{"formula": "Ge2MgNiO6", "sg": "R3, #146", "xc": "r²SCAN", "volume [Å³/atom]": 9.7}
{"formula": "Ho3O6Sc", "sg": "R-3, #148", "case": "temperature: 300, mass of: Ho, mass: 88.9", "xc": "Boltzmann equation in r2SCAN, with Ho's mass set to 88.9", "share of the lattice thermal conductivity that is tunnelling between modes at 300 K by the Boltzmann equation in r2SCAN, with one element's mass changed [%]": 3.67, "share of the heat-carrying phonons' scattering that is by four-phonon collisions at 300 K by the Boltzmann equation in r2SCAN, with one element's mass changed [%]": 2.1, "free path beyond which half of the heat is carried at 300 K by the Boltzmann equation in r2SCAN, with one element's mass changed [nm]": 98.2, "lattice thermal conductivity along a at 300 K by the Boltzmann equation in r2SCAN, with one element's mass changed [W/(m K)]": 13.67, "lattice thermal conductivity along b at 300 K by the Boltzmann equation in r2SCAN, with one element's mass changed [W/(m K)]": 13.67, "lattice thermal conductivity along c at 300 K by the Boltzmann equation in r2SCAN, with one element's mass changed [W/(m K)]": 12.57}
{"formula": "B20 GeRu", "case": "start: r²SCAN", "xc": "GW (G0W0@r2SCAN)", "calculated band gap [eV]": 0.29, "experiment": "band gap 0.15 eV (B20 cubic, ceramic, electrical resistivity)"}
{"formula": "CuPt-type In0.5Ga0.5P", "xc": "HSE06, of the electrons alone, at long wavelengths", "birefringence": 0.010, "refractive index": 3.023}
{"formula": "Zr4TaN4", "sg": "I4/m", "xc": "r²SCAN", "bulk modulus [GPa]": 244}
{"formula": "Th3CoPd2", "sg": "P21/m", "xc": "r²SCAN", "width of the hyperbolic range of photon energy [eV]": 0.00, "chroma C*": 3, "lightness L*": 82, "redness a*": -2, "yellowness b*": 3, "least plasma energy over polarisations [eV]": 2.52}
{"formula": "defect chalcopyrite Al2HgS4", "case": "(100) surface", "xc": "r²SCAN", "surface energy [J/m2]": 0.54}
{"formula": "hcp Li", "xc": "G0W0@r2SCAN", "lifetime of electrons at 2 eV by G0W0 [fs]": 2.82, "inelastic mean free path of electrons at 2 eV by G0W0 [nm]": 2.2, "inelastic mean free path of electrons at 5 eV by G0W0 [nm]": 0.9, "lifetime of holes at 2 eV by G0W0 [fs]": 1.8, "inelastic mean free path of holes at 2 eV by G0W0 [nm]": 1.3}
{"formula": "Ba2CaO6Te", "sg": "Fm-3m, #225", "xc": "HSE06", "electronic permittivity": 3.53, "lowest optical vibration at Γ [cm⁻¹]": -34, "highest vibration at Γ, with the longitudinal shift [cm⁻¹]": 764}
{"formula": "anti-Ruddlesden–Popper As2Ca4O", "xc": "r2SCANh", "formation energy [eV/atom]": -1.97}
{"formula": "As3Ga5Te3", "sg": "Pmm2, #25", "xc": "Boltzmann equation in r2SCAN", "share of the lattice thermal conductivity that is tunnelling between modes in r2SCAN at 300 K [%]": 0.96, "mean width of the phonons, as a share of their frequency, in r2SCAN at 300 K [%]": 0.7}
{"formula": "AsKLi2", "sg": "Pmmn, #59", "xc": "HSE06", "calculated least direct gap [eV]": 1.44}
{"formula": "GeO3Tl2", "sg": "Cmc2_1, #36", "xc": "HSE06", "calculated least direct gap [eV]": 3.57}
{"formula": "CaPPt", "sg": "P6_3/mmc, #194", "xc": "r2SCAN+rVV10", "formation energy [eV/atom]": -1.24}
{"formula": "Cl3HgLi", "sg": "Pnma, #62", "xc": "the Bethe-Salpeter equation (on r2SCAN's bands)", "binding energy of the lowest singlet exciton by the Bethe-Salpeter equation [eV]": 1.121, "height of the lowest singlet exciton above the lowest triplet [meV]": 349.0, "best-polarised oscillator strength of the first bright exciton [per nm³]": 0.6, "total oscillator strength of the first bright exciton [per nm³]": 0.19, "separation of the lowest singlet from the first that isn't dark [meV]": 6, "height of the first bright exciton above the lowest singlet [meV]": 6}
{"formula": "O11Sr4V4", "sg": "C2/m, #12", "case": "(11-3) surface", "xc": "r²SCAN", "surface energy [J/m2]": 1.06}